Simulation summary

A (112̄0) slab of sudburyite (PdSb) (#194) (thickness t = 8.1 Å) was studied in AM05, where its work function equals 4.65 eV.
As measured, the (110) surface of Mo (Im-3m) has a work function of 4.95 eV ((110) face). body-centered cubic Mo(110) surface (thickness t = 11.0 Å) was studied in DFT-LDA, where its work function equals 4.83 eV.
A (010) slab of mohite (SnCu₂S₃) (thickness t = 5.7 Å) was studied in PBE+D3 (remark: doubtful), where its work function equals 4.88 eV.
A sheet of Mo4STe7 (Pm) (2 layers) was studied in vdW-DF-cx (remark: doubtful), where its work function equals 4.49 eV.